DFT results

[PET-OMat-S (machine-learned potential)] ScInAl2N4 (space group C2/m), at 4 GPa: average volume per atom = 10.1 Å³/atom
[DFT-LDA] CsInI2 (space group #15) (remark: doubtful: it relaxed to a cell whose proportions differ from the given one's by over 8%): calculated bandgap energy = 1.92 eV
[DD-RSH-CAM] Ga3Al2As2Sb3 (space group #160): calculated bandgap energy = 0.86 eV
[DFT (PBEsol)] AgSc2AsSe2 (space group I-4m2), +3% uniaxial strain along [100]: average volume per atom = 26.8 Å³/atom
[DFT (PBEsol)] KRbCdSnCl6 (space group #146): lowest optical-branch frequency at the BZ center (negative for an imaginary mode) = 16.83 cm⁻¹, one-third of the trace of the high-frequency dielectric tensor = 3.787, long-wavelength index of refraction (isotropic average) = 1.946, birefringence (n_e − n_o) = -0.049
[DFT-LDA] Nb3CuN (space group #221): average volume per atom = 14.2 Å³/atom
[vdW-DF3-opt1] Pb3CdSn2Te6 (space group Amm2): electronic density of states near the Fermi level (within about 0.4 eV) = 0.159 states/eV per atom
[HSE06 hybrid DFT] CaCdCu4O6 (space group #25), (100) in-plane biaxial strain of -3%: electronic density of states near the Fermi level (within about 0.4 eV) = 0.202 states/eV per atom, strain energy per atom = 8.232 meV/atom, average in-plane stress (σ_xx + σ_yy)/2 (tensile > 0) = -3.722 GPa
[rVV10] Bi4Sb2S3 (space group P-3m1): average volume per atom = 29.7 Å³/atom
[DFT (PBEsol)] YMn2Ga2C (space group #123), -1% [100] uniaxial strain: lowest optical-branch frequency at the BZ center (negative for an imaginary mode) = 138.4 cm⁻¹
[r2SCAN meta-GGA] L12 CrPt3 (space group #221): electronic density of states near the Fermi level (within about 0.4 eV) = 1.089 states/eV per atom, spin polarization P close to the Fermi level = 50.86 %, largest on-site spin moment = 3.170 μB; vs experimental value: ordered moment 2.88 μB (for Cr, polarized neutron diffraction)
[DFT (PBEsol)] In2TeS (space group #31), uniaxially strained by +2% along [001], zero transverse strain (remark: doubtful: it relaxed to a cell whose proportions differ from the given one's by over 8%; without LO-TO splitting): ω_max(Γ) = 272 cm⁻¹
[r2SCAN meta-GGA] GeAlGaO4 (space group #9): ρ_calc = 3.885 g/cc, mean nearest-neighbour (NN) spacing = 1.777 Å, length of lattice vector a = 5.022 Å, b-axis length = 9.699 Å, lattice constant c = 8.191 Å, conventional-cell β = 90.05 degrees
[DFT-LDA] Ga3AlAsSb3 (space group #25): ΔH_f = -0.20 eV/atom
[HSE06 hybrid DFT] LaPd4Zn (space group #65), (100) in-plane biaxial strain of -1.5%: calculated bandgap energy = 0.00 eV
[optB88-vdW+SOC] TiNbO4 (space group I-4m2): electronic density of states near the Fermi level (within about 0.2 eV) = 0.616 states/eV per atom, largest on-site spin moment = 0.436 μB, maximum absolute site-resolved orbital moment m_orb = 0.014 μB